Calculated properties

When WVO4 (space group #65) is calculated with DFT-PBEsol, the maximum first-shell bond length around vanadium is 1.953 Å.
We ran r2SCAN+D4 on Zn2NCl (space group P3m1) and found that its E_form is -0.46 eV per atom.
When PbMg2SeTe2 (space group Imm2) (+1% uniaxial strain along [010]) is calculated with HSE06@PBE, the calculated energy band gap is 1.81 eV.
We ran MACE-MPA-0 (machine-learned potential) on TiSiN2O (space group #9) ((010) biaxial strain, ε_∥ = +2.4%, ε_⊥ = 0) and found that its strain-induced change in total energy is 12.38 meV per atom and its average in-plane normal stress (+ tensile, − compressive) is 5.586 GPa.
When Eu2AgCuAs2 (space group #187) (constrained to the Eu2AgCuP2 lattice) is calculated with DFT-PBE, the largest on-site spin moment is 6.994 Bohr magnetons.
When GeBi4Te7 (space group #164) (uniaxial [0001] strain of -0.5%) is calculated with DFT-HSE06, the calculated smallest direct gap is 0.705 eV. In experiments on unstrained GeBi4Te7 (P-3m1), the band gap is 0.22 eV (0 K, intrinsic conductivity against temperature).
When WMo3Te8 (space group #44) (uniaxial [100] strain of -2.25%) is calculated with rev-vdW-DF2, the strain-induced change in total energy is 5.224 meV per atom and the uniaxial stress σ (positive in tension) is -3.012 GPa.
We ran DFT-PBEsol on InS (space group P63mc) and found that its ΔE (vs. Pnnm phase) is 248.3 meV per atom.
We ran DFT (LDA) on CuGaS2 (space group #38) and found that its calculated energy band gap is 0.00 eV. Experimentally, CuGaS2 (chalcopyrite, I-42d) has a band gap of 2.38 eV (298 K).
We ran DFT-PBE on Ge2SeCTe5 (space group P3m1) (remark: doubtful) and found that its density of states within about 0.2 eV of the Fermi energy is 0.197 states/eV per atom.
We ran GFN1-xTB (tight binding) on Mo2SSe3 (space group #164) (remark: doubtful: it relaxed to a cell whose proportions differ from the given one's by over 8%) and found that its calculated smallest direct gap is 1.138 eV.
We ran DFT-r2SCAN on CSi3 (space group P-4m2) and found that its density of states within about 0.2 eV of the Fermi energy is 0.101 states/eV per atom.
We ran PBEsol+D3 on CaCd2As2 (space group #164) ((0001) plane strained biaxially by -1%) and found that its m_h* (harmonic average over directions) is 0.093 m_e, its strain-induced change in total energy is 1.863 meV per atom and its average in-plane normal stress (+ tensile, − compressive) is -1.353 GPa.
We ran DFT (LDA) on W4S7Te (space group #156) and found that its calculated energy band gap is 0.28 eV.
We ran DFT-PBE on InAl5N6 (space group #146) and found that its density ρ is 4.044 g/cm3, its mean nearest-neighbour distance is 1.923 Å, its unit-cell edge length a is 5.545 Å, its lattice parameter c is 15.44 Å and its mean bond length between the In site and its 4 nearest neighbours is 2.136 Å.
When Ga3AsSb2 (space group #9) (P1 ordering) is calculated with PET-MAD-S 1.6 (machine-learned potential), the E_form is -0.29 eV per atom.
When 2H-SnS2 (uniaxial [1-100] strain of -1%) is calculated with PBE+D3(BJ), the calculated energy band gap is 1.20 eV. Experimentally, unstrained SnS2 (P-3m1) has a band gap of 2.2 eV (298 K, direct).
When ScFeS3 (space group #221) is calculated with DFT-r2SCAN (remark: doubtful: it includes the strain energy of another functional's geometry), the E_form is -0.52 eV per atom.
We ran DFT-PBEsol on rutile VO2 (space group #136) (uniaxial [100] strain of -2%) and found that its calculated energy band gap is 0.00 eV. Measurements on unstrained VO2 (monoclinic) find a band gap of 0.7 eV (semiconducting phase below 68 C).
We ran EAM (force field) on Ni2CoPd (space group P-6m2) and found that its Voigt–Reuss–Hill shear modulus is 53.67 GPa, its Young's modulus (Voigt–Reuss–Hill average) is 144.1 GPa, its elastic constant C11 is 241.0 GPa, its elastic constant C12 is 135.7 GPa, its elastic constant C13 is 94.20 GPa and its elastic constant C33 is 244.9 GPa.
When rhombohedral BaTiO3 ((0001) plane strained biaxially by +1%) is calculated with PET-OMat-S (machine-learned potential), the mean atomic volume is 13.8 Å^3/atom. As measured, unstrained BaTiO3 (R3m) has a volume of 12.84 Å³/atom (diffraction).
We ran RPBE on rocksalt VC and found that its mean atomic volume is 9.2 Å^3/atom. As measured, VC (Fm-3m) has a volume of 9.14 Å³/atom (diffraction).
When Co (space group #69) is calculated with MACE-MPA-0 (machine-learned potential) (remark: not the ground state; doubtful: it relaxed to a cell whose proportions differ from the given one's by over 8%), the mean atomic volume is 11.1 Å^3/atom. In the lab, Co (Fm-3m) shows a volume of 11.13 Å³/atom (291 K, diffraction).
When CdZn2Te3 (space group #156) is calculated with bond-order (force field), the mean atomic volume is 29.5 Å^3/atom.
When Ga4Sb3N (space group #215) is calculated with r2SCAN+SOC, the calculated energy band gap is 0.00 eV.
We ran DFT-PBE on a sheet of HfTaSe4 and found that its unit-cell edge length a is 3.619 Å, its unit-cell parameter b is 6.295 Å, its mean nearest-neighbour distance is 2.630 Å, its geometric thickness (center to center of the outermost atoms) is 3.258 Å, its distance from hafnium to the closest atom in its first coordination shell is 2.671 Å and its maximum first-shell bond length around hafnium is 2.676 Å.
We ran HSE06+D3(BJ) on InAlO3 (space group #161) and found that its calculated smallest direct gap is 4.134 eV.
We ran rSCAN on TiPt3Si4 (space group #6) and found that its density of states within about 0.2 eV of the Fermi energy is 0.506 states/eV per atom.
We ran DFT-PBEsol on FeTe (space group #194) and found that its mean atomic volume is 18.8 Å^3/atom.
We ran DFT-PBEsol on In2ClBr (space group #166) and found that its calculated energy band gap is 0.89 eV.
We ran PBE+D3(BJ) on α-SnO (space group P4/nmm) (+1.2% biaxial strain in the (001) plane) and found that its strain-induced change in total energy is 2.169 meV per atom and its average in-plane normal stress (+ tensile, − compressive) is 1.883 GPa.
We ran PET-OMat-S (machine-learned potential) on Ru3MnO8 (space group #12) and found that its compression modulus is 193 GPa.